Computed values

| Crystal | Symmetry | System | Functional | Incompressibility [GPa] | expt. |
|---|---|---|---|---|---|
| tetragonal MgZrZn intermetallic | P4/nmm | - | r2SCAN meta-GGA | 70 | - |
| CaLaInSn | Amm2 | - | PET-MAD-S 1.6 (machine-learned potential) | 46 | - |
| tetragonal Ti4PtGa intermetallic | I422 | - | PET-OMAD-S (machine-learned potential) | 133 | - |
| trigonal Al5GaP5Sb | P3m1 | - | PET-OMat-S (machine-learned potential) | 72 | - |
| monoclinic Sn4Ge2S3Te3 | P2/m | - | PET-MAD-S 1.6 (machine-learned potential) | 41 | - |
| rhombohedral Ga2Al5P4Bi3 | R3m | - | r2SCAN meta-GGA | 63 | - |
| rhombohedral WPt2Al4 intermetallic | R-3m | - | r2SCAN meta-GGA | 173 | - |
| tetragonal La4AsSe7 | P-4m2 | in the unit cell of La4AsTe7 | DFT (PBEsol) | 30 | - |
| tetragonal zirconium nickel silver silicide ZrNiAgSi2 | I-4m2 | - | DFT (PBEsol) | 161 | - |
| hexagonal scandium gold gallium germanide Sc3AuGa3Ge2 | P-62m | in the unit cell of Sc3NiGa3Ge2 | MACE-MPA-0 (machine-learned potential) | 144 | - |
| Rb2Sc2Bi2Te | I4/mmm | - | PET-OMat-S (machine-learned potential) | 21 | - |
| tetragonal ordered GeSe0.5Te0.5 | P4/mmm | - | DFT (PBEsol) | 52 | GeSe0.5Te0.5 (alloy, R3m): bulk modulus 43 GPa (synchrotron powder XRD in a diamond anvil cell) |
| La2P | I4/mmm | - | DFT (PBEsol) | 66 | - |
| tetragonal Cu2AgSbS4 | I-42m | - | PET-MAD-S 1.6 (machine-learned potential) | 68 | - |
| monoclinic ZnAg2SiSSe3 | Cm | - | DFT (PBEsol) | 63 | - |
| Mg3CdHf4Au6 | Pm | - | PET-OMat-S (machine-learned potential) | 100 | - |
| RbPH | P1 | - | r2SCAN meta-GGA | 12 | - |
| tetragonal FeIr2Al4 intermetallic | I4/mmm | - | r2SCAN meta-GGA | 192 | - |
| triclinic magnesium gallium fluoride MgGaF5 | P-1 | - | DFT (PBEsol) | 36 | - |
| BaLuTe2Br | P4/mmm | - | r2SCAN meta-GGA | 41 | - |
| orthorhombic Fe3Pd intermetallic | Immm | - | PET-OMat-S (machine-learned potential) | 160 | - |
| NbPd2Al | P4/mmm | - | r2SCAN meta-GGA | 192 | - |
| tetragonal Mo3Al4 intermetallic | I4/mmm | - | SevenNet-l3i5 (machine-learned potential) | 151 | - |
| TiTaFeRh | F-43m | - | DFT (PBEsol) | 216 | - |
| monoclinic ordered Nb2MoSi1.5Ge0.5 | Cm | - | PET-OMat-S (machine-learned potential) | 194 | - |
| rhombohedral holmium indium selenide HoInSe2 | R-3m | - | PET-OMat-S (machine-learned potential) | 38 | - |
| hexagonal rubidium cobalt oxide RbCoO2 | P6_3/mmc | - | PET-OMat-S (machine-learned potential) | 104 | - |
| cubic ZrRuCuAl intermetallic | F-43m | - | DFT (PBEsol) | 170 | - |
| monoclinic bismuth aluminum oxide BiAlO3 | P2_1/m | - | GAM | 65 | - |
| tetragonal InYOTe2 | P4/nmm | - | r2SCAN meta-GGA | 39 | - |
| orthorhombic copper gallium antimonide Cu6GaSb | Pmm2 | - | DFT (PBEsol) | 134 | - |
| SrMg2P2O8 | P-3 | - | r2SCAN meta-GGA | 83 | - |